MACE-MPA-0 (machine-learned potential) predicts that the Al4 Fe3 (100) surface (I4/mmm) (5.9 Å thick film) has a surface energy of 1.8 J/m2. DFT-PBEsol gives a Mn-for-Mo substitution in Mo1 O5 V1 (P4/n) (1-in-4 replacement) a density of states within about 0.4 eV of the Fermi level of 0.151 states/eV per atom, a spin polarisation near the Fermi level of -16.75 %, a net spin moment of the cell of 3.001 μB and a largest spin moment on one atom of 2.390 μB. DFT-r2SCAN predicts that a neutral Ga-on-Mn antisite defect (site 1 of 2) in Ga1 In1 Mn2 O6 (R3) (supercell size: 40 atoms, reference: pure elements) has a formation energy of 0.4 eV. SCAN+rVV10 gives a Te-for-Br substitution in Bi2 Br1 S4 Sc1 (C2/m) (1-in-6 replacement) a net spin moment of the cell of 1.006 μB and a largest spin moment on one atom of 0.449 μB. MS-B86bl predicts that Se substituting for I (site 1 of 2) in CsRb2YI6 (R3) (1 in 18) has a net spin moment of the cell of 1 μB and a largest spin moment on one atom of 0.420 μB. DFT-PBEsol gives the Co1 Ni3 (10-10) surface (R-3m) (6.4 Å thick film) a net magnetic moment of 1.0 μB/atom. DFT-HSE06 predicts that the FeB-type ZrGe (001) surface (8.1 Å thick film) has a computed band gap of 0.0 eV. In experiments on bulk ZrGe (Pnma), the band gap is 0 eV (metallic, no gap). mBEEF predicts that the La1 O3 Sc1 (11-20) surface (P-6m2) (11.9 Å thick film) has a computed band gap of 1.3 eV. Experiment gives bulk La1 O3 Sc1 (Pnma) a band gap of 6.0 eV (onset of optical conductivity). DFT-r2SCAN predicts that the Ge1 Ni4 Si1 Sr2 (10-10) surface (P-3m1) (10.5 Å thick film) has a surface energy of 1.5 J/m2. DFT-PBEsol gives the Co1 Cu2 Pt1 (100) surface (I-4m2) (3.7 Å thick film) a net magnetic moment of 0.5 μB/atom. DFT-r2SCAN gives the O6 Pb2 Ru1 Sr1 (001) surface (P2_1/c) (4.1 Å thick film) an electron affinity of 4.1 eV. r2SCAN+D3(BJ) gives a 2D slab of Bi1 Se2 (C2/m) (1 monolayer) an electron affinity of 4.1 eV. DFT-HSE06 predicts that a Cd-for-Al substitution (site 2 of 4) in Al4 In3 N8 Sc1 (P3m1) (with 25% cadmium) has a computed gap between filled and empty levels of 0.000 eV, a net spin moment of the cell of 0.997 μB and a largest spin moment on one atom of 0.687 μB. MACE-MPA-0 (machine-learned potential) gives Fe1 Nb2 Pt1 Sn2 (I-42d) a bulk modulus of 174 GPa. SOGGA predicts that the Sb4 Sc5 Se1 (010) surface (Immm) (8.6 Å thick film) (remark: doubtful) has a density of states within about 0.2 eV of the Fermi level of 0.327 states/eV per atom. DFT-HSE06 predicts that B2 CoSi has a density of states within about 0.4 eV of the Fermi level of 0.103 states/eV per atom, a spin polarisation near the Fermi level of 43.86 % and a largest spin moment on one atom of 1.079 μB.